| Compound | Symmetry | Case | experiment | Method | Remark | Result |
|---|---|---|---|---|---|---|
| Y3Au2Ag3 | P-62m | +3% uniaxial strain along [11-20], other dimensions held | - | MS-PBEl | - | DOS within ~0.2 eV of EF 0.554 states/eV per atom |
| 4H-germanium carbide | P6_3mc, no. 186 | - | - | r2SCAN meta-GGA | - | total (electronic + ionic) dielectric constant 10.5 |
| awaruite (Ni3Fe) | - | - | volume = 11.14 Å³/atom (diffraction) | GGA-PBEsol | - | average volume per atom 10.6 Å³/atom |
| Ba2Ir3Pt | C2/c, no. 15 | - | - | PET-OMat-S (machine-learned potential) | - | formation enthalpy -0.19 eV/atom |
| ScNiO3 | Pnma, no. 62 | FM spin arrangement | - | r2SCAN0 | - | net magnetization 0.20 μB/atom |
| TeAsI | P21/m | +1.2% biaxial strain in the (100) plane | - | r2SCAN+D3(BJ) | - | hole effective mass (harmonic mean over directions) 0.600 m_e; strain energy per atom 1.521 meV/atom; direction-averaged in-plane stress σip (positive for tension) 0.620 GPa |
| Ca2VO4 | I-42d, no. 122 | FM spin arrangement | - | SCAN+rVV10 | - | maximum atom-resolved spin moment 0.901 μB; median photon energy hν for optical transitions 7.646 eV |
| Cs2TeCl4Br2 | I4/mmm, no. 139 | - | - | r2SCAN meta-GGA | - | formation enthalpy -1.47 eV/atom |
| Fe7Ir | P4/mmm, no. 123 | - | - | GGA-PBEsol | - | lowest zone-center optical phonon frequency (negative if imaginary) 145.3 cm-1 |
| NiB4 | R-3m, no. 166 | - | - | HSE06 hybrid DFT | - | lowest zone-center optical phonon frequency (negative if imaginary) 286.0 cm-1 |
| Ti3VS3Se5 | P3m1, no. 156 | - | - | rev-vdW-DF2 | - | average volume per atom 20.3 Å³/atom |
| Ba2SrAl2SnO9 | P-3m1, no. 164 | +0.75% (0001) biaxial strain | - | TM | - | DOS within ~0.4 eV of EF 0.701 states/eV per atom |
| SeO2 (selenious anhydride) | P2_12_12_1, no. 19 | [100]–[001] shear strain: +1.2% | - | r2SCAN+D3(BJ) | doubtful | hole effective mass (harmonic mean over directions) 4.866 m_e |
| TaPtSi | Pnma, no. 62 | - | - | GAM | - | DOS within ~0.4 eV of EF 0.543 states/eV per atom |
| RbRh3O6 | C2/m, no. 12 | - | - | PBEsol+DMFT | - | calculated energy gap 0.00 eV |
| HgSe (mercury(II) selenide) | P3_221, no. 154 | under uniaxial strain of +1.6% in the [1-100] direction | unstrained HgSe (sphalerite, F-43m): electron mass = 0.029 m_e | TASK | - | electron band mass 0.52 m_e |